Simulation summary

NpS (No. 225), neutral Np vacancy, 32-atom cell
functional: DFT (PBEsol)
average outward breathing displacement of the defect's nearest neighbours: -0.015 Å
maximum host-atom displacement: 0.015 Å

Ir4MnV3 (No. 65), Cu on the Ir site (site 2 of 2), 1 in 16
functional: DFT (r2SCAN)
remark: doubtful
ΔE_sub: 1.21 eV

Ac2SiBr2 (P-3m1), sheet, 2 layers
functional: r²SCAN+D3(BJ)
energy of cleavage: 0.20 J/m2

Ge3SSe5 (No. 157)
functional: rev-vdW-DF2
calculated energy gap: 0.00 eV

Bi2ZnBa2 (No. 15), Hg on the Zn site, 1 in 6
functional: PET-OMat-S (machine-learned potential)
ΔE_sub: 0.21 eV

BaBF5 (Pmn21)
functional: PET-MAD-S 1.6 (machine-learned potential)
bulk elastic modulus: 49 GPa

Ge2ZrF8 (No. 12), Cl on the F site (site 3 of 3), 1 in 32
functional: SG4
remark: doubtful: it includes the strain energy of another functional's geometry
ΔE_sub: 2.45 eV

β-NaFeO2-type ZnGeN2
functional: GW (G0W0@r²SCAN)
calculated width of the largest electronic gap close to E_F: 3.275 eV
calculated energy of the lowest unoccupied state relative to the highest occupied state: 3.275 eV
expt.: band gap = 3.2 eV (powder, diffuse reflectance at room temperature)

Al4Ba7Ge9 (No. 42), Cd on the Al site (4-fold site), 1 in 8
functional: DFT (r2SCAN)
unit-cell parameter a: 10.42 Å
unit-cell parameter b: 26.00 Å
cell length c: 8.686 Å
mean dopant-site bond length (CN = 4): 2.669 Å
per-atom volume change ΔV/V_0: 0.870 %

SnCu3 (No. 194), Sb on the Cu site, 1 in 18
functional: r²SCAN+SOC
remark: doubtful
ΔE_sub: 1.92 eV

In2ZrF6 (P-3m1), Tl substituting for In, 16.7% Tl
functional: hybrid DFT (HSE06)
calculated width of the largest electronic gap close to E_F: 4.113 eV
calculated energy of the lowest unoccupied state relative to the highest occupied state: 4.113 eV

ordered BaCu2As0.5Sb1.5 (No. 21)
functional: DFT (r2SCAN)
density of electronic states g(E) within roughly 0.4 eV on either side of the Fermi level: 0.332 states/eV per atom

NbTe2 (No. 187), 2D sheet, 3 layers
functional: r²SCAN+D3(BJ)
energy of cleavage: 0.53 J/m2

La3Co2Ga3 (C2/m), (010) surface, 10.9 Å film
functional: DFT (PBEsol)
calculated energy gap: 0.00 eV

MgZn3Te4 (P3m1), (11-20) surface, 8.7 Å film
functional: DFT (r2SCAN)
conduction band minimum below the vacuum level: 3.04 eV

Pt4Ag3 (No. 139)
functional: N12
density of electronic states g(E) within roughly 0.4 eV on either side of the Fermi level: 0.920 states/eV per atom

ordered Mg0.4Cd0.6Se0.4Te0.6(100) surface (No. 44), 6.7 Å film
functional: DFT (LDA)
remark: doubtful: the cells may differ in a second way, such as a distortion that only some of them made, so their differences needn't come from the stated change
conduction band minimum below the vacuum level: 3.95 eV

TiZnN2 (No. 122), neutral Zn vacancy, 40-atom cell, from the pure elements
functional: vdW-DF2
remark: doubtful: it includes the strain energy of another functional's geometry
defect formation energy: 4.56 eV

Sn3SiSe8 (C222)
functional: MACE-MPA-0 (machine-learned potential)
formation energy: -0.11 eV atom⁻¹

Sn8Au4CuCo (No. 2)
functional: SevenNet-0 (machine-learned potential)
average volume per atom: 22.8 Å^3/atom

FeCu8 (I4/mmm), (100) surface, 7.6 Å film
functional: MACE-MPA-0 (machine-learned potential)
remark: not the ground state
surface energy γ: 1.46 J/m2

PtCaH4(001) surface (No. 71), 10.2 Å film
functional: DFT (LDA)
ionisation energy: 6.30 eV

ScB4(100) surface (No. 127), 10.4 Å film
functional: hybrid DFT (HSE06)
density of electronic states g(E) within roughly 0.2 eV on either side of the Fermi level: 0.172 states/eV per atom

AlTi7 (No. 225), Si on the Al site, 1 in 4
functional: optPBE-vdW
remark: doubtful: it includes the strain energy of another functional's geometry
ΔE_sub: -0.64 eV

K2O6IBr (R3m)
functional: HSE06@PBE
calculated energy gap: 4.26 eV

AuNbSe2(10-10) surface (No. 194), 8.9 Å film
functional: vdW-DF3-opt2
work function Φ: 4.60 eV

AgF (P63/mmc)
functional: PET-MAD-S 1.6 (machine-learned potential)
average volume per atom: 14.3 Å^3/atom
expt.: AgF (Fm-3m): volume = 14.89 Å³/atom (diffraction)

RaGaAs (P3m1), (11-20) surface, 6.5 Å film
functional: HISS
conduction band minimum below the vacuum level: 2.46 eV

Al2NiTi(11-20) surface (No. 156), 7.0 Å film
functional: DFT (r2SCAN)
density of electronic states g(E) within roughly 0.2 eV on either side of the Fermi level: 0.734 states/eV per atom

BaAl2S4 (Cccm)
functional: DFT (PBEsol)
average volume per atom: 25.0 Å^3/atom

InAu2Zr3 (No. 123)
functional: hybrid DFT (HSE06)
remark: doubtful: it includes the strain energy of another functional's geometry
formation energy: -0.45 eV atom⁻¹

Ta4Mo5 (I4/mmm), (110) surface, 13.6 Å film
functional: MS0
remark: doubtful: it includes the strain energy of another functional's geometry
surface energy γ: 2.84 J/m2